Simulation summary

r2SCAN+rVV10 predicts that tetragonal SnO (P4/nmm) (using the PbO cell parameters) has a bulk modulus K of 19 GPa. Experimentally, SnO (P4/nmm) has a bulk modulus of 35 GPa (powder, energy-dispersive X-ray diffraction under pressure).
PBE gives rhombohedral GaAl₂B₂N₅ (R3m) a bulk modulus K of 225 GPa.
PET-OMat-S+D3(BJ) (machine-learned potential) predicts that epsilon-InSe (P-6m2) has a bulk modulus K of 29 GPa. In the lab, InSe (phase not stated) shows a bulk modulus of 24 GPa.
PET-OMat-S (machine-learned potential) gives BaCuGaH6 (F-43m) a bulk modulus K of 54 GPa.
PBE predicts that CuAu-ordered GaAlN₂ (P4̄m2) has a bulk modulus K of 182 GPa.
PBEsol gives cubic CaSO₄ (F4̄3m) a bulk modulus K of 48 GPa. In experiments on CaSO4 (anhydrite), the bulk modulus is 54.9 GPa (298 K, adiabatic, isotropic average).
PET-OMat-S (machine-learned potential) gives ErYGaCd (F-43m) a bulk modulus K of 61 GPa.
PET-OMAD-S+D3(BJ) (machine-learned potential) predicts that monoclinic CuGaBr₄ (P2/m) has a bulk modulus K of 28 GPa.
PET-OMAD-S (machine-learned potential) gives tetragonal In₄P₃As (I4̄2m) a bulk modulus K of 62 GPa.
PBEsol predicts that L12 NbCo₃ (7.5 GPa) has a bulk modulus K of 300 GPa.
MACE-MPA-0 (machine-learned potential) gives trigonal Ge₇Si (P3m1) a bulk modulus K of 76 GPa.
PET-OMat-S (machine-learned potential) predicts that rhombohedral Cu₅S₃Se₂ (R3m) has a bulk modulus K of 79 GPa.
PET-OMAD-S (machine-learned potential) predicts that orthorhombic ZrWC (Ima2) has a bulk modulus K of 246 GPa.
MACE-MPA-0 (machine-learned potential) predicts that orthorhombic HfSn₂SiO₈ (Cmmm) has a bulk modulus K of 196 GPa.
PET-OMat-S (machine-learned potential) gives VW4Ge3Si7 (Cm) a bulk modulus K of 191 GPa.
PET-OMat-S (machine-learned potential) predicts that rhombohedral CdCoC₂S₆ (R3̄) has a bulk modulus K of 57 GPa.
PET-OMat-S (machine-learned potential) gives tetragonal Ru₂NiSi₆ (I4/mmm) a bulk modulus K of 164 GPa.
PBEsol gives trigonal In₂Ga₃AlSb₆ (P3m1) a bulk modulus K of 48 GPa.
PBEsol gives cubic InB₃P₄ (P4̄3m) a bulk modulus K of 126 GPa.
PET-OMAD-S (machine-learned potential) predicts that tetragonal Ge₃C (P4̄m2) has a bulk modulus K of 105 GPa.
r2SCAN gives diamond cubic Si (Fd-3m) a bulk modulus K of 97 GPa. When Si (Fd-3m) is measured, the bulk modulus is 98.8 GPa (diamond).
MACE-MPA-0 (machine-learned potential) gives rutile HfO₂ (P4₂/mnm) a bulk modulus K of 211 GPa. In the lab, HfO2 (PbCl2 type, Pnma) shows a bulk modulus of 340 GPa.
PET-MAD-S 1.6 (machine-learned potential) predicts that hexagonal NbAs (P6₃/mmc) has a bulk modulus K of 154 GPa. Measurements on NbAs (tetragonal, I41md) find a bulk modulus of 180 GPa (high-pressure XRD).
MACE-MPA-0 (machine-learned potential) predicts that monoclinic InAl₂AsSb₂ (Cm) (using the GaAl₂AsSb₂ cell parameters) has a bulk modulus K of 70 GPa.